Computed values

Crystal; Symmetry; Method; Remark; Average volume per atom [Å^3/atom]; observed
rock-salt ScSe; Fm-3m; DFT (r2SCAN); -; 20.4; volume = 20.09 Å³/atom (diffraction)
Cu8Sn; I4/mmm; DFT (PBEsol); -; 12.4; -
HfZrNb4Al8; P4/mmm; DFT (r2SCAN); -; 17.4; -
Mg2Pb2SnS5; R3m; PET-OMat-S (machine-learned potential); -; 22.9; -
CaGeO3 perovskite; Pnma; r2SCAN+rVV10; -; 10.3; volume = 10.32 Å³/atom (diffraction)
MnFe5Ni4; Pmmm; hybrid DFT (HSE06); doubtful; 12.2; -
LaMn3Ge2; P63/mmc; DFT (r2SCAN); doubtful; 19.1; -
CdZn2S2Se; P63mc; Stillinger-Weber (force field); -; 22.4; -
Y6AsPSb4; Cmmm; hybrid DFT (HSE06); -; 27.6; -
TiCu2Ag6; Immm; DFT (PBEsol); -; 15.5; -
TiNiCu2; P4/nmm; DFT (r2SCAN); -; 12.4; -
ScPdP; P-62m; PET-OMAD-S (machine-learned potential); -; 15.4; -
MgLa2Y; C2/m; DFT (PBEsol); doubtful: it relaxed to a cell whose proportions differ from the given one's by over 8%; 30.8; -
CdZn3Te4; Pmm2; DFT (r2SCAN); -; 30.1; -
LiRhS2; P-3m1; rev-vdW-DF2; -; 15.6; -
NaAgN2O4; Fdd2; DFT (PBEsol); -; 14.0; volume = 14.39 Å³/atom (diffraction)
Cd4HgS4Se; R3m; DFT (r2SCAN); -; 26.2; -
TiIrAu; C2/m; DFT (r2SCAN); -; 15.8; -
Ba4Ga6Al8SiGe; I-42m; MACE-MPA-0 (machine-learned potential); -; 23.1; -
Zr2Ti2Zn2GaSi; C222; DFT (PBEsol); -; 16.2; -
Mg2NiS2O2; Cmmm; DFT-LDA; -; 12.6; -
Pd2Cd; P-1; PET-OMat-S (machine-learned potential); -; 16.8; -
BaCaAs2; P-6m2; PET-OMat-S+D3(BJ) (machine-learned potential); -; 30.8; -
NbCo5PtAl; Amm2; DFT (r2SCAN); -; 12.5; -